Task: estimate the SevenNet-l3i5 (machine-learned potential) result for Sr2Cu2SSeF2 (P4mm).
Answer: bulk modulus B 60 GPa

Task: estimate the HSE06 result for MnRhPtAl (F-43m) (on the lattice of MnCoPtAl).
Answer: lowest zone-centre optic mode frequency (negative when imaginary) 176.6 cm^-1

Q: What does PBEsol give for ordered In0.4Ga0.4Al0.2As0.8P0.2 (Cm)?
A: The calculated VBM–CBM gap is 0.42 eV.

Q: What does r2SCAN give for the copper zirconium arsenide Cu2ZrAs2 (P-3m1) (remark: without LO-TO splitting)?
A: The highest phonon wavenumber at q = 0 (without LO–TO splitting) is 231 cm^-1.

Q: What does vdW-DF-C09 give for YTaO4 (I41/amd) (remark: doubtful: it includes the strain energy of another functional's geometry)?
A: The E_f is -3.39 eV atom⁻¹.
In the lab, YTaO4 (M' monoclinic, P2/c) shows a formation enthalpy of -2067 kJ/mol (powder, 298 K, oxide melt solution calorimetry with literature oxide enthalpies).

Task: estimate the PBEsol result for ordered Ga0.25Al0.75 (C2/m).
Answer: average volume per atom 16.4 A^3/atom

Task: estimate the r2SCAN result for BaSrCa2P2O (I4mm) (remark: without LO-TO splitting).
Answer: highest phonon wavenumber at q = 0 (without LO–TO splitting) 382 cm^-1

Task: estimate the MS-PBEl result for InSn2 (C2/m).
Answer: calculated VBM–CBM gap 0.00 eV

Q: What does rVV10 give for Sn2GeS3Se3 (P3m1)?
A: The lowest zone-centre optic mode frequency (negative when imaginary) is 20.02 cm^-1.

Q: What does LDA give for cadmium hafnate (CdHfO3) (R-3)?
A: The E_f is -3.00 eV atom⁻¹.

Task: estimate the rev-vdW-DF2 result for Li4NCl (R-3m) (under biaxial strain of +1% in the (0001) plane) (remark: doubtful).
Answer: hole effective mass (harmonic mean over directions) 0.959 m_e

Task: estimate the PET-OMAD-S (machine-learned potential) result for the barium tin zinc antimonide BaSnZnSb2 (Cmc21) (remark: without LO-TO splitting).
Answer: highest phonon wavenumber at q = 0 (without LO–TO splitting) 147 cm^-1

Task: estimate the PBEsol result for AgSc2AsSe2 (I-4m2).
Answer: electron band mass 1.08 m_e

Task: estimate the r2SCAN+D4 result for Rb2Ca2SbBi (P4mm) (+3% uniaxial strain along [100]).
Answer: lowest zone-centre optic mode frequency (negative when imaginary) 41.14 cm^-1, ⟨ε∞⟩ 5.776 and long-wavelength refractive index n∞ averaged over polarisation directions 2.403

Q: What does HSE06 give for the chromium iron boride CrFeB2 (Amm2) (remark: doubtful)?
A: The average volume per atom is 8.3 A^3/atom.

Q: What does PET-OMat-S (machine-learned potential) give for Y4BNS2 (P2/m)?
A: The E_f is -1.52 eV atom⁻¹.

Q: What does HSE06 give for CuAlTe2 (I-42d) (-3% biaxial strain in the (100) plane)?
A: The unit cell dimension c is 11.65 Å, the D_calc is 5.340 g/cm3, the mean nearest-neighbour (NN) spacing is 2.589 Å, the distance from tellurium to the closest atom in its first coordination shell is 2.581 Å, the longest Te–neighbour distance in the first coordination sphere is 2.613 Å and the perpendicular strain ε⊥ along the (100) normal is 3.271 %.
In experiments on unstrained CuAlTe2 (chalcopyrite, I-42d), a = 5.976, c = 11.8 Å (298 K) and the density is 5.5 g/cm³.

Q: What does PET-MAD-S 1.6 (machine-learned potential) give for the Mg-La-Al compound MgLa4Al (P4/mmm) (remark: doubtful: it relaxed to a cell whose proportions differ from the given one's by over 8%)?
A: The elastic tensor component C44 is 25.22 GPa and the Poisson's ratio from the Hill-averaged bulk and shear moduli is 0.361.

Q: What does PET-OMAD-S (machine-learned potential) give for the Pt-Ag compound PtAg3 (Pm-3m) (+3% strain along [111], no Poisson relaxation) (remark: without LO-TO splitting)?
A: The highest phonon wavenumber at q = 0 (without LO–TO splitting) is 176 cm^-1.

Task: estimate the SevenNet-l3i5 (machine-learned potential) result for the Li-Lu-Ni-Sn compound LiLuNiSn (F-43m) (under biaxial strain of -1% in the (001) plane).
Answer: lowest zone-centre optic mode frequency (negative when imaginary) 113.6 cm^-1

Q: What does PBEsol give for the potassium gallium bromide K4GaBr5 (I4) (under biaxial strain of +2% in the (001) plane)?
A: The average volume per atom is 35.2 A^3/atom.

Task: estimate the PBEsol result for AgBaOH (P4/nmm).
Answer: E_f -1.16 eV atom⁻¹

Q: What does PBEsol give for the Au-Cu-Sn compound Au2CuSn (R3m)?
A: The average volume per atom is 18.5 A^3/atom.

Task: estimate the r2SCAN result for SrCaAgAs (F-43m).
Answer: average volume per atom 26.1 A^3/atom